Calculated properties

Q: What does r2SCAN meta-GGA give for Cu₂ZrSn (space group P6₃/mmc, hexagonal)?
A: The volume per atom is 16.8 Å³ per atom.

Task: estimate the r2SCAN meta-GGA result for antifluorite sodium sulfide (space group Fm3̄m, cubic).
Answer: volume per atom 23.0 Å³ per atom
Measurements on Na2S (Fm-3m) find a volume of 23.39 Å³/atom (diffraction).

Task: estimate the r2SCAN meta-GGA result for CaBeH₄ (space group I4₁/a, tetragonal).
Answer: volume per atom 9.3 Å³ per atom

Q: What does r2SCAN meta-GGA give for Ca₅Pd₂Tl (space group I4/mcm, tetragonal)?
A: The volume per atom is 28.1 Å³ per atom.

Task: estimate the r2SCAN meta-GGA result for Zr3GeO8 (space group I-42m).
Answer: volume per atom 11.0 Å³ per atom
In experiments on it, the volume is 10.91 Å³/atom (diffraction).

Q: What does r2SCAN meta-GGA give for KCa₂PdH₅ (space group I4/mcm, tetragonal)?
A: The volume per atom is 13.9 Å³ per atom.

Task: estimate the GGA-PBE result for BaIr₄B₄ (space group P4₂/n, tetragonal).
Answer: volume per atom 13.6 Å³ per atom

Q: What does r²SCAN+rVV10 give for AlOBr (space group Pca21)?
A: The volume per atom is 19.9 Å³ per atom.

Q: What does r2SCAN meta-GGA give for CaNi₄In (space group F4̄3m, cubic)?
A: The volume per atom is 14.2 Å³ per atom.

Q: What does r²SCAN+rVV10 give for PbCdI4 (space group C2/m)?
A: The volume per atom is 39.3 Å³ per atom.

Task: estimate the r²SCAN+rVV10 result for CsTl₂F₃ (space group P2₁/m, monoclinic).
Answer: volume per atom 23.6 Å³ per atom

Task: estimate the r2SCAN meta-GGA result for InAlF6 (space group R-3).
Answer: volume per atom 12.5 Å³ per atom

Task: estimate the r2SCAN meta-GGA result for Pd9B (space group P-31m).
Answer: volume per atom 14.3 Å³ per atom

Q: What does r²SCAN+rVV10 give for FeAsP₃ (space group P2₁, monoclinic)?
A: The volume per atom is 15.0 Å³ per atom.

Task: estimate the r2SCAN meta-GGA result for K₂BeO₂ (space group P2₁/c, monoclinic).
Answer: volume per atom 15.8 Å³ per atom

Task: estimate the GGA-PBE result for CoBe₃ (space group Pm3̄m, cubic).
Answer: volume per atom 8.3 Å³ per atom